Simulation summary

DFT-r2SCAN gives TbInGe$_{2}$O$_{7}$ (C2) a bulk modulus of 132 GPa.

DFT-HSE06 gives Mg2In2S5 (P-3m1) a calculated band gap of 2.07 eV.

the study of doping limits (r2SCAN, against HSE06's band edges) gives Ag2CdZn3Ga2S8 (P1) an E$_{C}$ − E$_{F}$ at the n-type doping limit of 0.73 eV, a p-type pinning energy relative to the VBM of 0.68 eV and a larger of the n-type and p-type doping limits of 0.73 eV.

DFT-HSE06 gives weberite-type Na$_{2}$NiCrF$_{7}$ (remark: the magnetic order is undecided) a magnetic moment of 0.09 μB/atom.

r2SCAN+U ΔSCF, scaled to measurement gives Gd$_{3}$GaO$_{6}$ (Cmc2$_{1}$) an estimated lowest 4f→5d absorption energy of Ce³⁺ of 3.00 eV.

DFT-r2SCAN predicts that La$_{4}$Co$_{2}$Sn$_{5}$ (Amm2) has a mean atomic volume of 28.6 A^3/atom.

r2SCAN+U predicts that MnGa7Mo8O32 (Fmm2) has a modulus of rigidity of 98 GPa and a modulus of elasticity in tension of 256 GPa.

DD-RSH-CAM with spin-orbit coupling predicts that SnSbSe$_{2}$Cl (Pnma) has a calculated difference between the lowest direct and fundamental band gaps (E$_{dir}$ − E$_{g}$) in DD-RSH-CAM of 0.00 eV.

r2SCAN, with faces that a learned potential relaxed and DFT didn't predicts that Mn$_{6}$Fe$_{7}$ (C2/m) has an energy of formation of a 5 nm nanocrystal based on surface slabs optimised with an ML potential instead of DFT of 0.338 eV per atom.

DFT-r2SCAN predicts that CuGaTeSe (Cc) has a bulk modulus of 61 GPa.

DFT-r2SCAN gives Lu$_{6}$Se$_{2}$S$_{3}$ (C2/m) a heat of formation of -1.75 eV per atom.

HSE06 with spin-orbit coupling where it matters, at 300 K gives wurtzite-stannite Cu$_{2}$MgSiS$_{4}$ a m*$_{DOS}$,h (HSE06) of 1.34 m₀.

DFT-r2SCAN predicts that YTa(AsO4)2(SeO4) (Cc) has a magnetic moment of 0.00 μB/atom.

DFT-HSE06 predicts that Sr$_{2}$AgAuO$_{4}$ (C2/m) has a heat of formation of -1.50 eV per atom.

DFT-r2SCAN predicts that Ta$_{4}$Pd (Fmmm) has an elongation of the Wulff polyhedron of 1.03, an ECS flatness of 1.19, a percentage area of the main crystallographic form in the equilibrium habit of 33.5 %, a Wulff-shape surface energy Σγ_hkl A$_{hkl}$/ΣA_hkl of 2.39 J m⁻², a nanoparticle formation energy (size 5 nm) of 0.210 eV per atom and a sphericity of the Wulff shape of 0.94.

BEEF-vdW, on RPBE's structures predicts that the (001) surface of Nb3Te2 (I4/mmm) (slab: large) has an energy of adsorption E$_{ad}$ of hydrogen at the BEEF-vdW level of 0.29 eV.

the study of doping limits (r2SCAN+rVV10, against HSE06's band edges) gives ScSiS3 (P-31m) a p-type pinning energy relative to the VBM of 0.79 eV and an E$_{C}$ − E$_{F}$ at the n-type doping limit of -0.32 eV.

HSE06+D3 gives CdIn4As4Se (R3m) a calculated E$_{g}$ (direct) of 0.58 eV, a calculated band gap with SOC of 0.45 eV, a ρ$_{calc}$ of 5.75 g cm⁻³ and an E$_{hull}$ (compound itself excluded from the hull) of 10 meV/atom.

r2SCAN+rVV10 predicts that Cu$_{2}$CdSn$_{3}$S$_{8}$ (P4$_{3}$32) has a modulus of rigidity of 34 GPa and a modulus of elasticity in tension of 91 GPa.

DFT-r2SCAN predicts that Li5Bi (P-3m1) has a bulk modulus of 23 GPa.

DFT-r2SCAN predicts that Ca$_{3}$AsP$_{2}$(10$\bar{1}$1) (P$\bar{6}$2m) has a surface energy γ of 0.87 J m⁻².

a Pourbaix diagram (r2SCAN+U, with tabulated energies of ions and oxides) gives α-manganese molybdate (C2/m) (pH: 7) a Gibbs free energy relative to the stable Pourbaix phases at 0.8 V and pH 7 of 0.09 eV per atom, a mole fraction of constituent elements other than O and H leached or evolved as gas at 0.8 V, pH 7 of 100 % and a volume of oxygen-bearing solid decomposition products relative to the original volume at 0.8 V and pH 7 of 0.0.

DFT-r2SCAN gives interstitial nitrogen in NdPdP (P6$_{3}$/mmc) (remark: 4f moments left out) a N binding energy (one added atom) of -0.02 eV, a relaxation volume Ω$_{rel}$ of an interstitial nitrogen atom of 6.3 Å^3 and a N-induced change in net cell magnetic moment (one atom added) of 0.00 Bohr magnetons.

r2SCANh predicts that SrMg$_{2}$Bi$_{2}$ (P$\bar{3}$m1) has a mean atomic volume of 32.0 A^3/atom.

DFT-r2SCAN predicts that Zr$_{3}$NbC$_{2}$N$_{2}$(01$\bar{1}$8) (R$\bar{3}$m) has a r²SCAN adsorption energy E$_{ads}$ of molecularly adsorbed NH$_{3}$ of -0.85 eV.

DFT-r2SCAN gives Sc$_{16}$Mg$_{16}$Al$_{32}$F (Fmmm) (without spin polarization) a heat of formation of -0.40 eV per atom.

DFT-r2SCAN predicts that TiAl$_{2}$Si (I$\bar{4}$m2) has a magnetic moment of 0.00 μB/atom.

HSE06, as a correction to r2SCAN+rVV10 predicts that As$_{4}$Te$_{3}$Se$_{3}$(100) (Cm) (remark: from the mean of two unlike faces) has an IP (HSE06) of 4.88 eV and a HSE06 electron affinity of 4.31 eV.

r2SCAN+rVV10 gives HgIn$_{2}$Te (R$\bar{3}$m) a modulus of rigidity of 16 GPa and a modulus of elasticity in tension of 42 GPa.

r2SCAN+rVV10 predicts that ZnSnBiAs (Cc) has a ρ$_{calc}$ of 6.67 g cm⁻³, an E$_{hull}$ (compound itself excluded from the hull) of 55 meV/atom and an E$_{coh}$ per atom of 2.76 eV per atom.

r2SCAN+rVV10 predicts that CdZn$_{7}$Se$_{8}$ (F$\bar{4}$3m) has a heat of formation of -0.80 eV per atom.

DFT-r2SCAN gives Y$_{8}$Si$_{11}$ (P$\bar{6}$m2) a heat of formation of -0.63 eV per atom.